First-principles data

Formula & Space group & System & Functional & Result & experiment \\
\hline
Ru$_2$MnAs & P4/mmm, tetragonal & - & r²SCAN & lattice parameter along the a axis 4.190 Å; lattice parameter c 3.090 Å & - \\
L21 Co$_2$FeGe & - & Ag atom occupying a Co lattice site (Ag$_\text{Co}$), 1 in 16 & r²SCAN & lattice parameter along the a axis 5.744 Å; mean dopant–neighbour distance over the 8 closest atoms 2.568 Å; relative change in volume per atom 2.158 % & - \\
SnTiS$_3$Se & Cm, monoclinic & - & r2SCAN+D3(BJ) & lattice parameter along the a axis 13.36 Å; b-axis length 3.575 Å; lattice parameter c 6.315 Å; mass density 4.242 g/cm3; ⟨d$_{NN}$⟩ 2.493 Å; conventional unit-cell parameter β 117.5 ° & - \\
Ga2AlB2As5 & R3m & - & r²SCAN & lattice parameter along the a axis 3.765 Å; lattice parameter c 46.64 Å; mass density 4.896 g/cm3; ⟨d$_{NN}$⟩ 2.238 Å; minimum interatomic distance 2.066 Å & - \\
GaTi$_3$O & Cmcm, orthorhombic & Nb atom occupying a Ti lattice site (Nb$_\text{Ti}$) (site 2 of 2), 1 in 18 & r²SCAN & lattice parameter along the a axis 3.102 Å; b-axis length 10.58 Å; lattice parameter c 8.217 Å; mean dopant–neighbour distance over the 2 closest atoms 2.226 Å; relative change in volume per atom 0.406 % & - \\
orthorhombic BaSiO$_3$ & - & - & HSE06 & lattice parameter along the a axis 4.581 Å; b-axis length 5.627 Å; lattice parameter c 12.56 Å & a = 4.58, b = 5.611, c = 12.431 Å (XRD, on the paper's own axes) \\
PdPt$_3$Zr$_2$Si$_4$ & P$\bar{4}$m2, tetragonal & - & r²SCAN & lattice parameter along the a axis 3.902 Å; lattice parameter c 10.58 Å & - \\
Bi2TiO5 & Cmc21 & P substituting for O (1-fold site), 1 in 20 & HSE06 & lattice parameter along the a axis 16.46 Å; b-axis length 5.729 Å; lattice parameter c 5.671 Å; mean nearest-neighbor distance d$_{NN}$ of the dopant site 2.379 Å; relative change in volume per atom 4.126 % & - \\